Calculated properties

Sr2RuSnO6 [P4/mmm] by SevenNet-0 (machine-learned potential) => volume per atom 13.3 Å^3/atom
Ta2VO6 [P42/mnm], no spin by DFT-PBEsol => volume per atom 11.1 Å^3/atom [measured: Ta2VO6 (P42/mnm): volume 11.05 Å³/atom (diffraction)]
BiAsO₄ [I4₁/a] by DFT-PBE => volume per atom 13.4 Å^3/atom [measured: volume 12.58 Å³/atom (diffraction)]
HfTe₂ [Pa-3] by optB88-vdW => θD from elastic constants 195.5 K